compound & symmetry & case & functional & remark & result & expt. \\
\hline
TiHfSb & I4mm & using the TiNbSb cell parameters & r²SCAN+SOC & - & density of states within about 0.2 eV of the Fermi level 0.912 states/eV per atom; mean Fermi velocity 2.471 10⁵ m/s & - \\
Nb7Mo & I4/mmm & - & DFT-LDA & - & density of states within about 0.2 eV of the Fermi level 1.272 states/eV per atom & - \\
SrZnO2 & Cmcm & - & GGA-PBEsol & - & volume 14 Å³ per atom & SrZnO2 (Pnma): volume 13.90 Å³/atom (diffraction) \\
Al2Te3 & R-3m & - & rVV10 & - & lowest optical phonon at the zone centre (negative if imaginary) -74.15 cm⁻¹ & - \\
RbMgAgTe2 & I-4m2 & +1% uniaxial strain along [001], other dimensions held & r²SCAN & - & mean distance to the nearest neighbour 3.070 Å; shortest distance from Te to its first shell of neighbours 2.862 Å; longest distance from Te to its first shell of neighbours 2.862 Å & - \\
HfPdNiGa & F-43m & - & SCAN & - & density of states within about 0.2 eV of the Fermi level 0.590 states/eV per atom; mean Fermi velocity 4.188 10⁵ m/s & - \\
Ta2WN3 & Amm2 & - & r²SCAN & - & volume 11 Å³ per atom & - \\
Al2SnS & I-42d & - & DSH & - & calculated band gap 1.5 eV & - \\
SiGe & P-6m2 & external pressure of 3 GPa & HSE & - & calculated smallest direct gap 1.272 eV & - \\
Zr2Sn2PtS10 & P-3m1 & at 1.5 GPa & HSE06+D3(BJ) & without LO-TO splitting & highest zone-center phonon 390 cm⁻¹ & - \\
SrCdF4 & I41/a & - & PET-MAD-S 1.6+D3(BJ) (machine-learned potential) & doubtful & volume 14 Å³ per atom & - \\
2H-Ag & - & - & EAM (force field) & without LO-TO splitting & highest zone-center phonon 172 cm⁻¹ & - \\
Cu3AsSe3S & R3m & external pressure of 1 GPa & DFT-LDA & - & density of states within about 0.2 eV of the Fermi level 0.362 states/eV per atom & - \\
LiCuGa2Se2S2 & C2 & - & SevenNet-0 (machine-learned potential) & - & shear modulus (Hill average) 20.93 GPa; Young's modulus (Hill average) 54.95 GPa; highest zone-centre vibration of the computed cell 338.0 cm⁻¹; energy of mixing from LiCuGa2Se4 and LiCuGa2S4 in the I-4 structure 4.936 meV/atom; Poisson's ratio (Hill average) 0.312; longitudinal speed of sound in a polycrystal 4.271 km/s & - \\
SnSe2 & I-42d & - & r²SCAN & without LO-TO splitting & highest zone-center phonon 243 cm⁻¹ & - \\
Pt4Si3Ge & Pm & -2% uniaxial strain along [001] & HISS+SOC & - & calculated band gap 0.0 eV & - \\
Ag2CdGeSe3Te & Cm & +0.8% biaxial strain parallel to (010) & vdW-DF2 & - & calculated band gap 0.0 eV & - \\
BaPb2F6 & Immm & at 2.5 GPa & r²SCAN & - & static dielectric constant 20 & - \\
AgBiO3 & C2/m & - & r²SCAN & - & density 7.900 g/cm³; mean distance to the nearest neighbour 2.166 Å; lattice constant a 5.733 Å; lattice constant b 9.815 Å; lattice constant c 6.081 Å; β of the conventional cell 116.3 ° & AgBiO3 (ilmenite-type, R-3): density 8.18 g/cm³ (296 K, from unit cell, neutron powder diffraction) \\
InGaAsBi & P3m1 & - & HSE & - & shear modulus (Hill average) 26.81 GPa; Young's modulus (Hill average) 68.11 GPa; elastic constant C11 88.76 GPa; elastic constant C12 34.88 GPa; elastic constant C13 22.71 GPa; elastic constant C33 106.5 GPa & - \\
MgZnTe2 & I-42d & - & HSE & - & calculated band gap 2.7 eV & - \\
MgZn3Y2Si4 & Fmmm & - & r²SCAN & - & mean distance from Zn to its 8 nearest neighbours 2.713 Å & - \\
Sb3AsNb4O16 & P1 & - & r²SCAN & - & volume 14 Å³ per atom & - \\
Sc2CuSi2 & P4/mbm & - & GGA-PBEsol & - & elastic constant C33 199.2 GPa; elastic constant C44 105.3 GPa; Poisson's ratio (Hill average) 0.234; longitudinal speed of sound in a polycrystal 6.984 km/s; transverse speed of sound in a polycrystal 4.115 km/s; elastic Debye temperature 537.1 K & - \\
Ge2SeS & Cm & - & DFT-LDA & doubtful: it includes the strain energy of another functional's geometry & formation energy -0.3 eV per atom & - \\
Cr3WSb8 & P422 & - & GGA-PBEsol & - & magnetic moment 0.6 μB per atom & - \\
Y3Ru2Au & P4/mmm & - & PET-OMAD-S (machine-learned potential) & - & volume 20 Å³ per atom & - \\
Mg2SnSiN4 & I-42m & -4.5% [100] uniaxial strain & HSE & - & calculated band gap 2.7 eV & - \\
In4N2PSb & P3m1 & -3% biaxial strain parallel to (0001) & r²SCAN & doubtful & energy relative to the unstrained cell 14.71 meV/atom & - \\
1T-VSe2 & P-3m1 & +2% [0001] uniaxial strain & DFT-LDA & doubtful; without LO-TO splitting & highest zone-center phonon 367 cm⁻¹ & - \\
LaInSe2 & R3m & - & r²SCAN+rVV10+SOC & - & volume 32 Å³ per atom & - \\
BaCaSe2 & P63/mmc & using the BaCaS2 cell parameters & N12 & without LO-TO splitting & highest zone-center phonon 267 cm⁻¹ & - \\